{"formula": "L12 TiNi₃", "xc": "SevenNet-l3i5 (machine-learned potential)", "bulk modulus [GPa]": 224}
{"formula": "KLiNb₂O₆", "sg": "R32, rhombohedral", "xc": "MS2", "electron effective mass [electron masses]": 0.50}
{"formula": "BaPbHf₂O₆", "sg": "Pmm2, orthorhombic", "xc": "DFT (PBEsol)", "remark": "doubtful", "hole mass (harmonic mean over directions) [m_e]": 1.545}
{"formula": "Sn₂PbP₂", "sg": "P4̄m2, tetragonal", "xc": "DFT (PBE)", "calculated band gap [eV]": 0.00}
{"formula": "B₁₂PbSn", "sg": "P4/mmm, tetragonal", "case": "under 12 GPa pressure", "xc": "DFT (PBE)", "calculated band gap [eV]": 0.92}
{"formula": "SnSi₄Ge₅", "sg": "R3m, rhombohedral", "case": "under uniaxial strain of +1.6% in the [0001] direction, other dimensions fixed", "xc": "DFT (PBE)", "density of states within about 0.2 eV of the Fermi level [states/eV per atom]": 0.074}
{"formula": "SrGa2In2", "sg": "Imm2", "xc": "DFT (PBE)", "volume [Å³ per atom]": 26.1}
{"formula": "HfCo₂PdSi₄", "sg": "Pm, monoclinic", "case": "under biaxial strain of -2.25% in the (010) plane", "xc": "DFT (PBE)", "density of states within about 0.2 eV of the Fermi level [states/eV per atom]": 0.485, "energy relative to the unstrained cell [meV/atom]": 9.608, "mean in-plane stress, positive in tension [GPa]": -4.351}
{"formula": "Ru₂FePb", "sg": "Fm3̄m, cubic", "xc": "DFT (r2SCAN)", "volume [Å³ per atom]": 15.5}
{"formula": "Ti₂NbVO₈", "sg": "Cmm2, orthorhombic", "case": "uniaxial strain ∥ [010]: +3.6%", "xc": "DFT (PBE)", "largest spin moment on one atom [μB]": 1.274, "energy relative to the unstrained cell [meV/atom]": 11.34, "uniaxial stress, positive in tension [GPa]": 9.024}
{"formula": "copper(II) selenide", "sg": "P4/nmm, tetragonal", "case": "uniaxial strain ∥ [110]: +1.6%", "xc": "PBE+D3(BJ)", "lowest optical phonon at the zone centre (negative if imaginary) [cm⁻¹]": 105.5}
{"formula": "NiCuAl", "sg": "F4̄3m, cubic", "case": "constrained to the PtCuAl lattice", "xc": "DFT (LDA)", "density of states within about 0.2 eV of the Fermi level [states/eV per atom]": 0.593, "mean Fermi velocity [10⁵ m/s]": 6.630, "largest spin moment on one atom [μB]": 0.000}
{"formula": "Na₃LiFe₄S₈", "sg": "P1, triclinic", "xc": "hybrid DFT (HSE06)", "calculated band gap [eV]": 2.52}
{"formula": "alpha-cristobalite SiO2", "sg": "P41212", "xc": "DFT (PBE)", "volume [Å³ per atom]": 13.5, "observed": "volume 14.36 Å³/atom (301 K, diffraction)"}
{"formula": "Hf₃GeO₈", "sg": "P4̄m2, tetragonal", "xc": "DFT (PBEsol)", "density [g/cm³]": 9.577, "mean distance to the nearest neighbour [Å]": 1.998, "lattice constant a [Å]": 3.496, "lattice constant c [Å]": 10.44, "mean distance from the Ge site to its 4 nearest neighbours [Å]": 1.961}
{"formula": "cubic tungsten(VI) oxide", "case": "under biaxial strain of -2% in the (001) plane", "xc": "hybrid DFT (HSE06)", "calculated band gap [eV]": 1.62, "observed": "unstrained WO3 (phase not stated): band gap 2.8 eV (orthorhombic)"}
{"formula": "strontium hafnate", "sg": "R3m, rhombohedral", "case": "under 10 GPa pressure", "xc": "RPBE", "calculated band gap [eV]": 3.87, "observed": "SrHfO3 (cubic perovskite, Pm-3m) at ambient pressure: band gap 6.1 eV"}
{"formula": "GeSi₂N₄", "sg": "Pm, monoclinic", "case": "under biaxial strain of -3.6% in the (100) plane", "xc": "DFT (PBEsol)", "remark": "doubtful", "hole mass (harmonic mean over directions) [m_e]": 5.534}
{"formula": "lanthanum silver oxysulfide", "sg": "P3m1, trigonal", "xc": "DFT (PBEsol)", "remark": "doubtful: the gap is so narrow that the bands may be crossed or inverted", "calculated smallest direct gap [eV]": 0.058}
{"formula": "B2 ScRu", "sg": "Pm-3m", "xc": "DFT (PBEsol)", "volume [Å³ per atom]": 15.9, "observed": "volume 16.43 Å³/atom (diffraction)"}
{"formula": "Ge5SiN8", "sg": "I-4", "case": "+1% biaxial strain in the (001) plane", "xc": "DFT (PBEsol)", "electron effective mass [electron masses]": 0.25}
{"formula": "TiVSi₂", "sg": "Immm, orthorhombic", "case": "under uniaxial strain of +3% in the [001] direction, other dimensions fixed", "xc": "DFT (PBEsol)", "density of states within about 0.2 eV of the Fermi level [states/eV per atom]": 0.664, "mean Fermi velocity [10⁵ m/s]": 3.937, "energy relative to the unstrained cell [meV/atom]": 9.223, "uniaxial stress, positive in tension [GPa]": 7.264}
{"formula": "YInN₂", "sg": "P4/mmm, tetragonal", "case": "under 3 GPa pressure", "xc": "DFT (PBE)", "volume [Å³ per atom]": 13.8}
{"formula": "ScInGa₂O₆", "sg": "P3m1, trigonal", "xc": "DFT (PBEsol)", "lattice constant a [Å]": 3.315, "lattice constant c [Å]": 12.16, "density [g/cm³]": 5.673, "mean distance to the nearest neighbour [Å]": 2.015, "shortest distance from Sc to its first shell of neighbours [Å]": 1.914, "longest distance from Sc to its first shell of neighbours [Å]": 2.132}
{"formula": "W₂MoO₉", "sg": "P3̄m1, trigonal", "case": "under uniaxial strain of +1.6% in the [0001] direction, other dimensions fixed", "xc": "HSE06@PBE", "calculated smallest direct gap [eV]": 2.124}
{"formula": "TaNbO5", "sg": "P2/m", "case": "-2.4% biaxial strain in the (001) plane", "xc": "optB88-vdW", "hole mass (harmonic mean over directions) [m_e]": 3.602}
{"formula": "Ga₃AlAs₃Sb", "sg": "Pmm2, orthorhombic", "xc": "HSE06+D3(BJ)-ATM", "calculated band gap [eV]": 1.33}
{"formula": "Cd₃HgSTe₃", "sg": "Pm, monoclinic", "case": "under biaxial strain of +0.5% in the (100) plane", "xc": "PET-OMAD-S (machine-learned potential)", "volume [Å³ per atom]": 32.0}
{"formula": "ZrGeSi₂O₈", "sg": "C2/m, monoclinic", "case": "under 2 GPa pressure", "xc": "HSE06@PBE", "calculated smallest direct gap [eV]": 5.175}
{"formula": "CeLaFe₂Pb₂", "sg": "P4mm, tetragonal", "xc": "PW91", "remark": "doubtful: it includes the strain energy of another functional's geometry", "formation energy [eV per atom]": -0.08}
{"formula": "Sc3In2AlN6", "sg": "Cm", "xc": "DFT (PBEsol)", "formation energy [eV per atom]": -1.14}
{"formula": "FeMoPBi", "sg": "P3m1, trigonal", "xc": "DFT (LDA)", "remark": "doubtful", "volume [Å³ per atom]": 15.9}